Simulation summary

AlGaN2 (space group R3m), +0.8% biaxial strain in the (0001) plane
functional: vdW-DF-C09
theoretical bandgap: 2.49 eV

monoclinic CuAl (space group Pm, #6)
functional: r²SCAN
theoretical bandgap: 0.00 eV
expt.: CuAl (C2/m): band gap 0 eV (metallic, no gap)

BaSiN2 (space group I-42d), +1.6% biaxial strain in the (110) plane
functional: RS-DDH
theoretical bandgap: 3.48 eV
expt.: unstrained BaSiN2 (Cmce): optical gap 4.1 eV (roughly, at an unstated temperature)

Ag3SiF7 (space group Cm), +4.5% biaxial strain in the (100) plane
functional: DD-r²SCANH+SOC
theoretical bandgap: 5.15 eV

trigonal V3ZrS5Te3 (space group P3m1, #156)
functional: r²SCAN
theoretical bandgap: 0.00 eV

tetragonal Zr4CdGa (space group I422, #97), +1% axial strain in the [110] direction
functional: HSE06
theoretical bandgap: 0.00 eV

MgZnGa (space group P63/mmc)
functional: HSEsol
theoretical bandgap: 0.00 eV

tetragonal LuSc3S4F4 (space group I4mm, #107)
functional: PBE0+SOC
theoretical bandgap: 2.39 eV